Simulation summary

According to r2SCANh, orthorhombic Ba2BiInS5 (Cmc21, orthorhombic) has a calculated minimum direct band gap of 2.84 eV.
Experiment gives TiCoSn (F-43m) a saturation moment per atom of 0.119 μB (C1_b half-Heusler). At the rev-vdW-DF2 level, TiCoSn (F-43m) shows a net magnetization of 0.0 μB per atom.
In the lab, VN (Fm-3m) shows a = 4.139 Å (powder). According to DFT (r2SCAN), δ-VN has an a-axis lattice constant of 4.148 Å.
When HgCl (I4/mmm) is measured, the formation enthalpy is -132.6 kJ/mol (tetragonal, 298 K). At the DFT (PBE) level, calomel (HgCl) shows a heat of formation of -0.6 eV per atom.
As measured, LiSrAlF6 (P-31c) has a = 5.084, c = 10.21 Å (LiCaAlF6 type). At the DFT (PBEsol) level, LiSrAlF6 (P-31c) shows an a-axis lattice constant of 5.079 Å and a lattice constant c of 10.239 Å.
Experiment gives Li4GeS4 (Pnma) a band gap of 4.13 eV (orthorhombic). At the hybrid DFT (HSE06) level, Li4GeS4 (Pnma) (on the r2SCAN structure) shows a calculated band gap Eg of 3.7 eV.
When Ta4AlC3 (P63/mmc) is measured, the bulk modulus is 260 GPa. According to DFT (PBEsol), hexagonal Ta4AlC3 (P63/mmc, hexagonal) has an incompressibility of 249 GPa.
Experimentally, CsMnBr3 (P63/mmc) has an ordered moment of 3.3 μB (for Mn, neutron diffraction). At the optB86b-vdW level, hexagonal CsMnBr3 (P63/mmc, hexagonal) shows a site-resolved spin magnetic moment of Mn of 4.34 μ_B.
According to DFT (PBE), HgCdSBr (Cmmm) has a heat of formation of -0.3 eV per atom.
At the r2SCAN+rVV10 level, Ti2GaN (P63/mmc) shows an atomisation energy per atom of 5.79 eV per atom.
At the HSEsol level, orthorhombic BaTi4O9 (Pmmn, orthorhombic) shows a heat of formation of -3.3 eV per atom.
As measured, CuCl (F-43m) has a zone-centre TO phonon of 166 cm⁻¹ (zinc blende, 190 K, Raman). According to r2SCAN+D4, gamma-CuCl has a Γ-point TO mode frequency of 164 cm^-1.
According to G0W0 and the Wannier-Mott model, for the lowest exciton, which may be dark or indirect, orthorhombic Ca2Ge (on the r2SCAN structure) (remark: with the binding by the Wannier–Mott model) has a calculated optical energy gap of 0.94 eV.
Measurements on Cu2MgSiS4 (Pmn21) find a band gap of 3.2 eV (powder, UV/Vis/NIR diffuse reflectance). At the r2SCANh level, orthorhombic Cu2MgSiS4 (Pmn21, orthorhombic) (on the r2SCAN structure) shows a calculated minimum direct band gap of 2.95 eV.
When ErPt3 (Pm-3m) is measured, a = 4.05 Å (ordered Cu3Au type). According to rev-vdW-DF2, L12 ErPt3 has an a-axis lattice constant of 4.073 Å.
According to PBE0, orthorhombic Rb2CuCl4 (Cmce, orthorhombic) has a shear modulus of a randomly oriented polycrystal of 6.77 GPa, a Young's modulus of a randomly oriented polycrystal of 17.4 GPa, an aggregate Poisson's ratio of 0.289, a second-order elastic constant C11 of 37.4 GPa, a second-order elastic constant C12 of 9.8 GPa and a second-order elastic constant C13 of 10.9 GPa.